First-principles data

[DFT (PBEsol)] germanium (Ge) (remark: doubtful): ρ = 5.286 g cm⁻³; vs observed: density = 5.323 g/cm³ (at STP)
[DFT (LDA)] CsTiSSe in Pmm2: ρ = 3.883 g cm⁻³, mean NN distance = 2.573 Å, a = 3.919 Å, length of lattice vector b = 4.078 Å, cell length c = 7.810 Å, ⟨d⟩ from the Cs site to its 4 NNs = 3.310 Å
[PBE+D3(BJ)] TaSSe in P-3m1, ordered, space group P-3m1, 10% unlike pairs: ρ = 8.150 g cm⁻³, mean NN distance = 2.509 Å
[DFT (PBEsol)] Mg2CdZn3Te6 in P3m1: ρ = 5.049 g cm⁻³, mean NN distance = 2.683 Å, a = 4.409 Å, cell length c = 21.93 Å, ⟨d⟩ from the Te site to its 4 NNs = 2.716 Å
[DFT (PBEsol)] YAlGa2N4 in R3m: ρ = 6.244 g cm⁻³, mean NN distance = 2.146 Å, a = 3.095 Å, cell length c = 29.94 Å, ⟨d⟩ from the Al site to its 6 NNs = 2.109 Å
[DFT (r2SCAN)] Cd3P2 in Pn-3m: ρ = 5.574 g cm⁻³, mean NN distance = 2.683 Å, a = 6.196 Å, ⟨d⟩ from the Cd site to its 4 NNs = 2.683 Å; vs observed: a = 6.06 Å (diffraction); Cd3P2 (P42/nmc): density = 5.6 g/cm³ (300 K, X-ray)
[DFT (PBE)] t-zirconium(IV) oxide: ρ = 5.905 g cm⁻³, mean NN distance = 2.080 Å, a = 3.623 Å, cell length c = 5.280 Å, ⟨d⟩ from the Zr site to its 4 NNs = 2.080 Å; vs observed: density = 6.1 g/cm³ (tetragonal, theoretical density), a = 5.11 Å (tetragonal, face-centred fluorite-type cell)
[DFT (PBEsol)] MnV in Pm-3m (remark: doubtful): ρ = 7.629 g cm⁻³
[DFT (PBE)] Hf3TiO8 in P4/mmm: ρ = 9.236 g cm⁻³, mean NN distance = 2.174 Å, a = 3.563 Å, cell length c = 10.08 Å, ⟨d⟩ from the Ti site to its 8 NNs = 2.149 Å
[DFT (r2SCAN)] TaMo in I4_1/amd: ρ = 13.75 g cm⁻³, mean NN distance = 2.790 Å, a = 6.448 Å, cell length c = 6.432 Å
[DFT (PBEsol)] Pb5Si2C3 in Cm: ρ = 8.779 g cm⁻³, mean NN distance = 2.216 Å, a = 26.73 Å, length of lattice vector b = 2.896 Å, cell length c = 5.575 Å, conventional unit cell angle β = 98.56 °
[DFT (PBE)] ordered Sc0.5Al0.5N in P3m1: ρ = 3.308 g cm⁻³, mean NN distance = 1.970 Å, a = 3.316 Å, cell length c = 15.80 Å, ⟨d⟩ from the Sc site to its 4 NNs = 2.066 Å
[DFT (PBEsol)] antiperovskite Ca3PbO in Pm-3m: ρ = 5.161 g cm⁻³, mean NN distance = 2.598 Å, a = 4.799 Å, ⟨d⟩ from the Ca site to its 2 NNs = 2.399 Å; vs observed: a = 4.847 Å (diffraction)
[DFT (PBEsol)] LiCaTl2 in F-43m: ρ = 7.622 g cm⁻³, mean NN distance = 3.183 Å, a = 7.351 Å, ⟨d⟩ from the Tl site to its 8 NNs = 3.183 Å
[rev-vdW-DF2] Ge2NbAsTe5 in P3m1: ρ = 6.534 g cm⁻³, mean NN distance = 2.821 Å, a = 4.007 Å, cell length c = 17.38 Å, ⟨d⟩ from the Nb site to its 6 NNs = 2.865 Å
[DFT (PBEsol)] PtNi5 in P-3m1: ρ = 11.81 g cm⁻³, mean NN distance = 2.454 Å, a = 2.557 Å, cell length c = 12.13 Å, ⟨d⟩ from the Ni site to its 12 NNs = 2.517 Å
[DFT (PBEsol)] MgCu4O5 in P6_3mc: ρ = 5.280 g cm⁻³, mean NN distance = 1.925 Å, a = 3.159 Å, cell length c = 26.09 Å, ⟨d⟩ from the Cu site to its 4 NNs = 1.942 Å
[DFT (PBE)] PtNi3Si8 in P4/mmm: ρ = 5.802 g cm⁻³, mean NN distance = 2.379 Å, a = 3.906 Å, cell length c = 11.18 Å, ⟨d⟩ from the Pt site to its 8 NNs = 2.502 Å
[DFT (r2SCAN)] AlGa2PAs2 in Imm2: ρ = 4.382 g cm⁻³, mean NN distance = 2.397 Å, a = 3.962 Å, length of lattice vector b = 11.88 Å, cell length c = 5.593 Å, ⟨d⟩ from the Al site to its 4 NNs = 2.418 Å
[DFT (PBE)] cubic titanium disulphide, biaxially strained by +1.5% in the (001) plane: ρ = 3.094 g cm⁻³, mean NN distance = 2.427 Å, distance from titanium to the closest atom in its first coordination shell = 2.427 Å, longest center-to-vertex distance in the Ti coordination polyhedron = 2.444 Å, out-of-plane strain ε_⊥ for the (001) orientation = -1.330 %; vs observed: unstrained TiS2 (C6, P-3m1): density = 3.27 g/cm³
[DFT (PBE)] ordered PdGe0.5Si0.5 in Pm: ρ = 8.487 g cm⁻³, mean NN distance = 2.527 Å, a = 6.201 Å, length of lattice vector b = 3.428 Å, cell length c = 8.665 Å, conventional unit cell angle β = 92.36 °
[DFT (PBE)] Fe4Co3Mn in Cmmm: ρ = 8.159 g cm⁻³, mean NN distance = 2.468 Å, a = 5.712 Å, length of lattice vector b = 11.42 Å, cell length c = 2.840 Å, ⟨d⟩ from the Mn site to its 14 NNs = 2.632 Å
[DFT (PBE)] Ba3SrO2Cl4 in Cm: ρ = 3.821 g cm⁻³, mean NN distance = 2.712 Å, a = 14.06 Å, length of lattice vector b = 6.565 Å, cell length c = 7.343 Å, conventional unit cell angle β = 120.3 °
[DFT (PBE)] Ba2ZrTiO6 in P4mm: ρ = 5.957 g cm⁻³, mean NN distance = 2.197 Å, a = 4.152 Å, ⟨d⟩ from the Ba site to its 4 NNs = 2.864 Å
[DFT (PBE)] MnZn in Pm-3m (remark: not the ground state): ρ = 7.456 g cm⁻³, mean NN distance = 2.592 Å, a = 2.992 Å, ⟨d⟩ from the Mn site to its 8 NNs = 2.592 Å; vs observed: a = 3.07 Å (diffraction)
[DFT (PBEsol)] palladium ditelluride (PdTe2) in Pa-3: ρ = 8.377 g cm⁻³, mean NN distance = 2.723 Å, a = 6.594 Å, ⟨d⟩ from the Te site to its 4 NNs = 2.790 Å; vs observed: PdTe2 (CdI2 type, P-3m1): density = 8.29 g/cm³ (polycrystal)
[DFT (PBE)] mercury(II) sulfide (HgS) in Cmc2_1: ρ = 7.146 g cm⁻³, mean NN distance = 2.595 Å, a = 4.245 Å, length of lattice vector b = 7.352 Å, cell length c = 6.928 Å, ⟨d⟩ from the Hg site to its 4 NNs = 2.599 Å; vs observed: HgS (phase not stated): density = 7.73 g/cm³
[DFT (PBEsol)] elemental manganese (Mn) in Im-3m: ρ = 8.789 g cm⁻³, mean NN distance = 2.380 Å, a = 2.748 Å, ⟨d⟩ from the Mn site to its 8 NNs = 2.380 Å; vs observed: Mn (cubic): density = 7.4 g/cm³ (293 K)
[DFT (PBE)] elemental tin (Sn) in R-3: ρ = 6.134 g cm⁻³, mean NN distance = 2.900 Å, a = 11.49 Å, cell length c = 6.744 Å, ⟨d⟩ from the Sn site to its 4 NNs = 2.919 Å; vs observed: Sn (white tin (β, body-centred tetragonal), I41/amd): density = 7.3 g/cm³
[r²SCAN+D3(BJ)] ordered SnS0.75Te1.25 in Pm: ρ = 5.781 g cm⁻³, mean NN distance = 2.747 Å, a = 6.822 Å, length of lattice vector b = 3.943 Å, cell length c = 12.91 Å, conventional unit cell angle β = 91.28 °
[DFT (PBEsol)] CoAlNi in P3m1: ρ = 7.033 g cm⁻³, mean NN distance = 2.448 Å, a = 2.601 Å, cell length c = 5.827 Å, ⟨d⟩ from the Al site to its 12 NNs = 2.525 Å
[DFT (PBEsol)] ordered Al0.75In0.25N in Pmmm: ρ = 5.515 g cm⁻³, mean NN distance = 2.051 Å, a = 2.966 Å, length of lattice vector b = 4.255 Å, cell length c = 6.007 Å, ⟨d⟩ from the Al site to its 6 NNs = 2.091 Å